Crystal & Space group & Case & Theory & Remark & Result & measured \\
\hline
trigonal Mg$_{2}$Al$_{2}$Te$_{2}$S$_{3}$ & P-3m1 & lithium replacing magnesium & the study of a defect (r²SCAN+rVV10, along one configuration coordinate) & - & width of the acceptor-related luminescence band at room temperature 0.46 eV; defect Huang-Rhys factor S 19.8 & - \\
monoclinic Eu$_{3}$IrC$_{4}$ & C2/m & (100) face & r²SCAN+rVV10 & - & E$_{surf}$ 1.05 J/m² & - \\
rhombohedral Ca$_{3}$TeO$_{6}$ & R-3 & - & r²SCAN+rVV10 & - & D$_{calc}$ 4.11 g/cm3; ΔE vs. competing phases 8 meV atom⁻¹; cohesive energy of the solid 5.30 eV/atom & - \\
monoclinic BeB$_{6}$C & C2/m & (201) face & r²SCAN & - & E$_{surf}$ 3.02 J/m² & - \\
trigonal GaTaW$_{8}$Se$_{3}$S$_{15}$ & P-3m1 & - & r²SCAN+rVV10 & - & total magnetic moment per atom 0.00 μ_B/atom & - \\
orthorhombic Sr$_{3}$Ti$_{2}$O$_{7}$ & Pmm2 & (100) face & r²SCAN+U & - & E$_{surf}$ 0.39 J/m² & - \\
orthorhombic CsPbCl$_{3}$ & Pnma & - & r²SCAN+rVV10 & - & D$_{calc}$ 4.29 g/cm3; ΔE vs. competing phases 10 meV atom⁻¹; cohesive energy of the solid 3.39 eV/atom & density 4.24 g/cm³ (orthorhombic, 298 K) \\
monoclinic BaIr$_{2}$Sb$_{2}$ & C2/c & - & r²SCAN+rVV10 & - & bulk elastic modulus 70 GPa & - \\
rhombohedral perovskite LaGaO$_{3}$ & - & - & HSE & - & computed E$_{g}$^dir 5.63 eV; D$_{calc}$ 7.26 g/cm3; ΔE vs. competing phases 17 meV atom⁻¹ & LaGaO3 (Pnma): band gap 4.4 eV; LaGaO3 (perovskite, Pnma): density 7.208 g/cm³ (from unit-cell volume) \\
orthorhombic Co$_{2}$Pt$_{3}$Ge$_{3}$ & Pbam & treated as non-magnetic & r²SCAN & - & computed VBM–CBM gap 0.00 eV & - \\
monoclinic NaLi$_{5}$MgTe$_{4}$ & P2$_{1}$/m & - & r²SCAN & - & splitting between the top two valence bands at the VBM 0.08 eV & - \\
cubic Nd$_{2}$Pd$_{2}$O$_{7}$ & Fd-3m & - & HSE & 4f levels left out & computed VBM–CBM gap 2.21 eV & - \\